Computed values

PBEsol run on magnesium mercury sulfide MgHgS2 (R-3m, No. 166) finished: volume per atom = 23.9 Å³/atom
bond-order (force field) run on zinc-blende cadmium(II) selenide (F-43m, No. 216) finished: volume per atom = 27.6 Å³/atom [observed: CdSe (P63mc): volume = 28.05 Å³/atom (diffraction)]
r2SCAN run on NaAgN2O4 (Fdd2) finished: volume per atom = 13.5 Å³/atom [observed: volume = 14.39 Å³/atom (diffraction)]
r2SCAN+D3(BJ) run on beta-InSe (P63/mmc) finished: volume per atom = 29.7 Å³/atom
PBEsol+D3 run on SiS2 (silicon(IV) sulfide) (C2/c, No. 15) finished: volume per atom = 23.0 Å³/atom [observed: SiS2 (I-42d): volume = 21.34 Å³/atom (diffraction)]
PET-OMAD-S+D3(BJ) (machine-learned potential) run on gallium aluminum phosphide GaAlP2 (C2/m, No. 12) finished: volume per atom = 19.9 Å³/atom
HSE06 run on AlSb (aluminium antimonide) (P42/mnm, No. 136) finished: volume per atom = 30.9 Å³/atom [observed: AlSb (F-43m): volume = 28.86 Å³/atom (diffraction)]
PBEsol run on MnAlGe (manganese aluminum germanide) (I4mm, No. 107) finished: volume per atom = 12.7 Å³/atom [observed: MnAlGe (P4/nmm): volume = 15.15 Å³/atom (diffraction)]
r2SCAN run on BaGe7As10P2 (P-1) finished: volume per atom = 24.1 Å³/atom
r2SCAN+D3(BJ)-ATM run on calcium zinc silicide CaZn2Si2 (I4/mmm, No. 139) finished: volume per atom = 17.6 Å³/atom
r2SCAN+D3(BJ) run on TaSn2S2Se4 (C2/m, No. 12) finished: volume per atom = 24.4 Å³/atom
SCAN run on barium tin oxide BaSn2O3 (Cmcm, No. 63) finished: volume per atom = 20.7 Å³/atom